{"compound": "AgCNi3", "space_group": "Pm-3m, No. 221", "method": "r²SCAN", "net magnetic moment [μB/atom]": 0.17}
{"compound": "zinc-blende ZnS", "space_group": "F-43m, No. 216", "system": "biaxial ε_∥ = -1.5%, (001) plane", "method": "PET-OMat-S (machine-learned potential)", "volume [Å³/atom]": 19.9, "expt.": "unstrained ZnS (F-43m): volume 19.84 Å³/atom (diffraction)"}
{"compound": "B2 WMo", "space_group": "Pm-3m", "method": "PBEsol", "remark": "doubtful", "mean Fermi velocity [10⁵ m/s]": 5.947}
{"compound": "AlTiC2", "space_group": "R-3m, No. 166", "method": "PET-OMat-S (machine-learned potential)", "bulk modulus [GPa]": 209}
{"compound": "wurtzite MgSe", "space_group": "P63mc", "method": "PBEsol", "theoretical band gap [eV]": 2.52, "expt.": "MgSe (zinc blende, F-43m): band gap 4.05 eV (300 K)"}
{"compound": "Ag2CuAl", "space_group": "I-4m2, No. 119", "method": "EAM (force field)", "volume [Å³/atom]": 15.8}
{"compound": "wurtzite AgBr", "space_group": "P63mc", "method": "r²SCAN", "volume [Å³/atom]": 30.6, "expt.": "AgBr (Fm-3m): volume 24.07 Å³/atom (diffraction)"}
{"compound": "α-scandium", "system": "P = 2 GPa", "method": "PBEsol", "lattice constant a [Å]": 3.243, "lattice constant c [Å]": 5.022, "density [g/cm³]": 3.264, "mean distance to the nearest neighbour [Å]": 3.132, "shortest distance from Sc to its first shell of neighbours [Å]": 3.132, "longest distance from Sc to its first shell of neighbours [Å]": 3.243, "expt.": "Sc (alpha, hcp, P63/mmc) at ambient pressure: density 2.992 g/cm³ (298 K, pycnometer); Sc (hcp, P63/mmc) at ambient pressure: a = 3.3, c = 5.23 Å"}
{"compound": "Li3Sb", "space_group": "Fm-3m", "method": "GW (G0W0 from PBE)", "theoretical band gap [eV]": 1.34, "expt.": "band gap 1.25 eV (β)"}
{"compound": "hexagonal close-packed rhenium", "system": "biaxial ε_∥ = -1.5%, (10-10) plane", "method": "LDA+SOC", "theoretical band gap [eV]": 0.00, "expt.": "unstrained Re (P63/mmc): band gap 0 eV (a metal, no gap)"}
{"compound": "double perovskite cesium silver indium bromide", "method": "PBEsol", "bulk modulus [GPa]": 29}
{"compound": "GaAl2BN4", "space_group": "I-42m, No. 121", "method": "PBEsol", "lattice constant a [Å]": 4.242, "lattice constant c [Å]": 8.319, "density [g/cm³]": 4.228, "mean distance to the nearest neighbour [Å]": 1.722}
{"compound": "MgPt", "space_group": "P-6m2, No. 187", "system": "in the LiPt lattice", "method": "rSCAN", "theoretical band gap [eV]": 0.00}
{"compound": "tetragonal rutile stannic oxide", "system": "biaxial ε_∥ = +0.75%, (001) plane", "method": "LDA", "hole mass (harmonic mean over directions) [m_e]": 1.462, "energy relative to the unstrained cell [meV/atom]": 1.278, "mean in-plane stress, positive in tension [GPa]": 2.303}
{"compound": "TiNbSiGe", "space_group": "Cmm2", "method": "PBEsol", "formation energy [eV/atom]": -0.46}
{"compound": "potassium tantalum oxide", "space_group": "Pm-3m, No. 221", "system": "biaxial ε_∥ = +2%, (001) plane", "method": "PBEsol", "volume [Å³/atom]": 13.1, "expt.": "unstrained KTaO3 (Pm-3m): volume 12.69 Å³/atom (298 K, diffraction)"}
{"compound": "zinc-blende boron phosphide", "space_group": "F-43m, No. 216", "system": "[111] axis strained uniaxially by -1.2%", "method": "PBEsol", "bulk modulus [GPa]": 176, "expt.": "unstrained BP (F-43m): bulk modulus 169 GPa"}
{"compound": "Cd3MgS4", "space_group": "P-4m2", "method": "PBE", "volume [Å³/atom]": 25.3}
{"compound": "Hf2VN3", "space_group": "P-3m1, No. 164", "method": "LDA", "remark": "doubtful", "formation energy [eV/atom]": -1.95}
{"compound": "AuAgZn2", "space_group": "Fm-3m", "method": "PET-OMAD-S (machine-learned potential)", "remark": "without LO-TO splitting", "highest zone-center phonon frequency [cm-1]": 156}
{"compound": "BAlNP", "space_group": "Pmm2, No. 25", "method": "PBEsol", "formation energy [eV/atom]": -0.41}
{"compound": "wurtzite zinc(II) oxide", "method": "PBE", "mean electron effective mass [m_e]": 0.15, "expt.": "electron mass 0.27 m_e (mean value)"}
{"compound": "Sc2InAlN4", "space_group": "R-3m, No. 166", "method": "PET-OMAD-S (machine-learned potential)", "shear modulus (Hill average) [GPa]": 116.0, "Young's modulus (Hill average) [GPa]": 292.7, "elastic constant C11 [GPa]": 385.0, "elastic constant C12 [GPa]": 125.8, "elastic constant C13 [GPa]": 102.3, "elastic constant C33 [GPa]": 409.4}
{"compound": "AgSn", "space_group": "P-3m1, No. 164", "method": "r²SCAN", "theoretical band gap [eV]": 0.00}